Fr2ZnF4 (I4/mmm); DFT-PBEsol; average volume per atom 19.6 Å3/atom
PbMg2CdZn2Se6 (Cm); hybrid DFT (HSE06); average volume per atom 26.6 Å3/atom
AlCu (P6/mmm), +2.4% uniaxial strain along [1-100]; SevenNet-0 (machine-learned potential); average volume per atom 15.5 Å3/atom; vs measured: unstrained AlCu (C2/m): volume = 14.03 Å³/atom (diffraction)
NaBHfO4 (I-4); DFT-PBEsol; average volume per atom 13.7 Å3/atom
AlSb3Nb4O16 (P1); hybrid DFT (HSE06) (remark: doubtful: the cell isn't fully relaxed); average volume per atom 14.7 Å3/atom
GaAl2P3 (P3m1), -2.4% biaxial strain in the (0001) plane; DFT (r2SCAN); average volume per atom 19.7 Å3/atom
ordered Cd0.375Zn0.625O (P3m1); SOGGA; average volume per atom 13.3 Å3/atom
magnesium sesquicarbide (Mg2C3) (C2/m); HISS; average volume per atom 10.7 Å3/atom